PBE gives Ru5Pt (space group P-6m2) an atomic volume of 14.1 A^3/atom. PET-OMat-S (machine-learned potential) predicts that ordered Mg0.2Cd0.8S0.8Se0.2 (space group R3m) has an atomic volume of 26.3 A^3/atom. r2SCAN gives NbTi3O8 (space group C2/m) (-2.4% biaxial strain in the (100) plane) an atomic volume of 10.6 A^3/atom. PBE predicts that B5N2Sb3 (space group Imm2) has an atomic volume of 12.7 A^3/atom. rigid-ion Morse (force field) gives Sr2TiSnO6 (space group P4/mmm) (at 4 GPa) an atomic volume of 12.5 A^3/atom. MACE-MPA-0 (machine-learned potential) gives Fe3Ni5 (space group Pmm2) an atomic volume of 11.4 A^3/atom. r2SCAN gives YBi2 (space group Cmcm) an atomic volume of 29.8 A^3/atom. PBE predicts that W2MoO9 (space group Cmmm) has an atomic volume of 15.3 A^3/atom. r2SCAN gives NaCl-type yttrium monosulfide an atomic volume of 21.0 A^3/atom. Measurements on YS (Fm-3m) find a volume of 20.65 Å³/atom (diffraction). PBEsol predicts that HfWO5 (space group Pmn21) (-0.5% biaxial strain in the (010) plane) has an atomic volume of 14.0 A^3/atom. LDA gives TaSn2S3Se3 (space group P3m1) an atomic volume of 21.7 A^3/atom. PET-OMAD-S+D3(BJ) (machine-learned potential) predicts that ordered AlSe0.5S0.5 (space group P3m1) (at 4.5 GPa) has an atomic volume of 20.0 A^3/atom. LDA gives Ag2CuSn (space group P3m1) (at 7.5 GPa) an atomic volume of 16.1 A^3/atom. LDA gives NbS2Cl2 (space group C2/m) (-2.4% uniaxial strain along [100]) an atomic volume of 19.8 A^3/atom. When unstrained NbS2Cl2 (C2/m) is measured, the volume is 21.75 Å³/atom (diffraction). PBE gives chalcopyrite AGSe (space group I-42d) an atomic volume of 25.8 A^3/atom. Measurements on it find a volume of 24.26 Å³/atom (diffraction). PBEsol gives ordered Sc0.8In0.2N (space group C2/m) an atomic volume of 11.5 A^3/atom. PET-OMat-S (machine-learned potential) predicts that Cd2AsF (space group R-3m) (at 10 GPa) has an atomic volume of 16.4 A^3/atom. PBEsol gives CaMnBiBr (space group Pmm2) (remark: not the ground state) an atomic volume of 28.5 A^3/atom. PBEsol predicts that TaNbO5 (space group Pmn21) (+3% biaxial strain in the (001) plane) has an atomic volume of 14.3 A^3/atom. r2SCAN+rVV10 gives ReMo3O12 (space group Pm) an atomic volume of 12.1 A^3/atom. BLYP predicts that Na4RuPtSb4 (space group C2/m) (+0.75% uniaxial strain along [010]) has an atomic volume of 27.8 A^3/atom. PBEsol predicts that hcp strontium (space group P63/mmc) has an atomic volume of 52.3 A^3/atom. As measured, Sr (Fm-3m) has a volume of 56.32 Å³/atom (diffraction). r2SCAN predicts that TaAs (space group Fm-3m) has an atomic volume of 18.0 A^3/atom. PET-OMat-S (machine-learned potential) predicts that orthorhombic BaCl2 (space group Pnma) (-0.75% biaxial strain in the (100) plane) has an atomic volume of 30.6 A^3/atom. In the lab, unstrained BaCl2 (Pnma) shows a volume of 29.24 Å³/atom (diffraction). PBE+D3(BJ) gives Cd2AsI (space group P3m1) an atomic volume of 33.2 A^3/atom. PET-MAD-S 1.6 (machine-learned potential) predicts that ordered In0.75Ga0.25P (space group Cm) (-1% uniaxial strain along [001]) has an atomic volume of 24.2 A^3/atom. PET-MAD-S 1.6 (machine-learned potential) gives ordered AlAs0.75Sb0.25 (space group Pmm2) an atomic volume of 24.5 A^3/atom. PBEsol predicts that Ga2Al4NAs5 (space group P3m1) has an atomic volume of 20.9 A^3/atom. PBEsol predicts that RuSbS (space group P21/c) (+1.5% uniaxial strain along [010]) has an atomic volume of 18.2 A^3/atom. r2SCAN predicts that Al5NP2As2 (space group R3m) has an atomic volume of 19.3 A^3/atom. PBEsol predicts that GeSc2Te4 (space group I-4m2) has an atomic volume of 27.9 A^3/atom. PBEsol predicts that RhPtAl2 (space group P4/mmm) has an atomic volume of 13.7 A^3/atom.